Q: What does r²SCAN give for YB₃O₆ (P1, triclinic)?
A: The total magnetic moment per atom is 0.00 Bohr magnetons per atom.

Task: estimate the rev-vdW-DF2 result for Hg₃GeF₆ (Cmmm, orthorhombic).
Answer: volume per atom 19.6 A^3/atom

Task: estimate the r²SCAN result for Ca₃Pd (Cmcm, orthorhombic).
Answer: total magnetic moment per atom 0.00 Bohr magnetons per atom

Task: estimate the r²SCAN+rVV10 result for PtO₂ (R3̄m, rhombohedral).
Answer: electron effective mass m* 0.96 m₀

Task: estimate the r²SCAN result for LaRu₂In₂B (P4/mmm, tetragonal).
Answer: total magnetic moment per atom 0.00 Bohr magnetons per atom

Task: estimate the r²SCAN+rVV10 with independent particles and HSE06's gap, at 589 nm result for Cs₂PdCl₄ (P4/mmm, tetragonal).
Answer: birefringence at 589 nm (if below the direct band gap) 0.173 and refractive index n at 589 nm (below the direct band gap) 1.72

Task: estimate the GW (G₀W₀@r²SCAN) result for K₂TlAsS₃ (Cm, monoclinic) (start: r²SCAN).
Answer: calculated band gap 3.43 eV

Q: What does HSE06 give for monoclinic ZrO₂?
A: The calculated minimum direct band gap is 5.26 eV.
Experimentally, it has a smallest direct gap of 5.3 eV (monoclinic, electron energy loss spectroscopy).

Q: What does r²SCAN+rVV10 give for Li5Hg2Bi5 (I4mm)?
A: The volume per atom is 23.8 A^3/atom.

Task: estimate the r²SCAN result for GaAl₂ (R3̄m, rhombohedral).
Answer: ρ(300 K) 5.5 μΩ·cm

Task: estimate the PBEsol result for Rh₃InPbSe₂ (R3̄m, rhombohedral).
Answer: logarithmic average phonon frequency ω_log 10.5 meV and λ⟨ω²⟩ 61 meV²

Q: What does r²SCAN give for KBa₄Zn₂Al₃Bi (P6̄m2, hexagonal)?
A: The ρph(300 K) along the best-conducting direction (r2SCAN) is 25.81 μΩ·cm, the r2SCAN electrical resistivity anisotropy ratio (max/min) is 8.88, the phonon-limited resistivity at 77 K from the Ziman formula (r2SCAN) is 7.04 μΩ·cm, the phonon-limited temperature coefficient of resistivity α (r2SCAN, 300 K) is 0.355 % per K, the τ_Drude (300 K, r2SCAN) is 25.8 fs and the intraband plasma energy at the r2SCAN level is 2.28 eV.

Q: What does r²SCAN give for ZrCoC₂ (Amm2, orthorhombic)?
A: The volume per atom is 10.6 A^3/atom.

Task: estimate the HSE06 result for Ca2ScAsS2 (I4/mmm).
Answer: E_f -2.00 eV per atom

Task: estimate the r²SCAN+rVV10 result for TiSnO₄ (C2/m, monoclinic).
Answer: E_f -2.59 eV per atom

Q: What does r²SCAN+rVV10 give for Bi₂TeCl (R3̄m, rhombohedral)?
A: The volume per atom is 34.1 A^3/atom.

Q: What does r²SCAN, averaged at 300 K give for CuI (P3̄m1, trigonal)?
A: The average hole effective mass is 2.39 m₀.
Measurements on CuI (γ, F-43m) find a hole mass of 1.4 m_e.

Task: estimate the PBEsol result for Li₂HPO₄ (Pmn2₁, orthorhombic).
Answer: calculated density 2.31 g/cm³

Task: estimate the r²SCAN result for LiBaLaCl₆ (P3, trigonal).
Answer: high-frequency dielectric constant ε∞ 3.36

Task: estimate the r²SCAN+rVV10 result for LiTlSe2 (I-4m2).
Answer: total magnetic moment per atom 0.00 Bohr magnetons per atom

Q: What does r²SCAN+rVV10, averaged at 300 K give for Tl₃VO₄ (P3̄, trigonal)?
A: The average hole effective mass is 1.08 m₀.

Task: estimate the PBEsol result for Na2PdH2 (I4/mmm).
Answer: λ⟨ω²⟩ 525 meV² and logarithmic average phonon frequency ω_log 29.3 meV

Task: estimate the r²SCAN result for ScTcB2 (Pnma).
Answer: root mean square Fermi velocity 2.41 10⁵ m/s

Q: What does r²SCAN give for chalcopyrite BeSiAs₂ (I4̄2d, tetragonal)?
A: The calculated minimum direct band gap is 1.33 eV.